r²SCANh predicts that tetragonal RbScTe4 (space group No. 125) has a mean atomic volume of 33.8 Å3/atom. r2SCAN gives triclinic Li12Nb14O42Zn (space group No. 1) a mean atomic volume of 10.8 Å3/atom. r2SCAN gives trigonal Al3Ge2O14SbSr3 (space group No. 150) a mean atomic volume of 13.1 Å3/atom. r2SCAN gives LaRhSe3 (space group Pnma) a mean atomic volume of 22.3 Å3/atom. r²SCAN+rVV10 gives hexagonal GaPt2Sb (space group No. 187) a mean atomic volume of 18.6 Å3/atom. r2SCAN predicts that stannite copper iron tin sulfide has a mean atomic volume of 19.7 Å3/atom. Measurements on Cu2FeSnS4 (I-42m) find a volume of 19.91 Å³/atom (diffraction). optB86b-vdW gives CdI2-type zirconium(IV) selenide a mean atomic volume of 25.1 Å3/atom. r²SCAN+U gives orthorhombic CdMnO4Sn (space group No. 74) a mean atomic volume of 13.3 Å3/atom. HSE06 gives orthorhombic CuInSSe (space group No. 24) a mean atomic volume of 23.1 Å3/atom. r²SCAN+rVV10 predicts that tetragonal CeGe2Ru2 (space group No. 139) has a mean atomic volume of 18.0 Å3/atom. r2SCAN predicts that hexagonal Al3Hf5N (space group No. 193) has a mean atomic volume of 17.6 Å3/atom. HSE06 predicts that BiGaO3 (space group Pcca) has a mean atomic volume of 14.0 Å3/atom. r²SCAN+rVV10 gives tetragonal dysprosium orthovanadate (space group No. 141) a mean atomic volume of 13.1 Å3/atom. In experiments on it, the volume is 13.34 Å³/atom (diffraction). r2SCAN gives Pt2GeO6 (space group Pnnm) a mean atomic volume of 10.6 Å3/atom. r²SCAN+rVV10 predicts that wurtz-stannite CCdTS has a mean atomic volume of 20.9 Å3/atom. r2SCAN predicts that PrRuSi (space group Pnma) has a mean atomic volume of 19.1 Å3/atom. Experimentally, PrRuSi (P4/nmm) has a volume of 20.15 Å³/atom (diffraction).